First-principles data

Within PET-OMAD-S (machine-learned potential), a sheet of Bi4Sb2Te6S3 is found to have a mixing enthalpy ΔH_mix with respect to Bi4Sb2Te9 and Bi4Sb2S9 in the same 2D structure of 27.30 meV atom⁻¹.

Within PBE, the AuGa (001) surface (space group Pnma, no. 62) (film 6.5 angstroms in thickness) is found to have an E_surf of 0.69 J/m².

the TaNbO5 (010) surface (space group P2_1/m, no. 11) (film 5.8 angstroms in thickness) was studied in LDA, where its ionization potential (IP) equals 6.31 eV.

As measured, NiGe (Pnma) has a volume of 13.40 Å³/atom (diffraction). Within PBEsol, orthorhombic NiGe (space group Pnma) is found to have an average volume per atom of 13.1 Å³/atom.

As measured, NiSi (Pnma) has a formation enthalpy of -86.3 kJ/mol, or -0.447 eV/atom. MnP-type NiSi (space group Pnma, no. 62) was studied in PBEsol (remark: doubtful: it includes the strain energy of another functional's geometry), where its ΔE_f equals -0.58 eV atom⁻¹.

TiSiO4 (space group Cmmm, no. 65) was studied in rigid-ion Morse (force field), where its lowest optical phonon frequency at Γ (imaginary shown as negative) equals 39.44 1/cm.

Within r2SCAN+rVV10, AlB5N6 (space group P-62m, no. 189) (remark: doubtful: it includes the strain energy of another functional's geometry) is found to have a mixing energy relative to BN and AlN in the P-6m2 structure of 162.5 meV atom⁻¹.

Within LDA, neutral indium on the aluminum site (next to 4 P) in In2Al2P3As (space group Amm2, no. 38) (32-atom simulation cell, with respect to the elemental phases) (remark: doubtful: it includes the strain energy of another functional's geometry) is found to have a formation energy E_f of 0.50 eV.

Cu substituting for Ni in CsNiCl3 (space group P63/mmc) (25% Cu) was studied in PBEsol, where its a-axis lattice constant equals 7.098 Å, its lattice constant c equals 5.885 Å, its average distance from the dopant site to its 6 nearest neighbors equals 2.440 Å and its ΔV_atom/V_atom equals 0.920 %.

Within PBEsol, a neutral missing silver atom (6-fold site) in SrAg4AsSb (space group R3m, no. 160) (28-atom simulation cell, with respect to the elemental phases) is found to have a formation energy E_f of 0.28 eV.

the CsCl-type HfRu (110) surface (film 6.8 angstroms in thickness) was studied in revPBE, where its electronic density of states near the Fermi level (within about 0.2 eV) equals 0.630 states/eV per atom.

The (110) surface of TiTaC2 (space group P4/mmm) (4.4 Å film) was studied in LDA (remark: doubtful), where its WF equals 3.83 eV.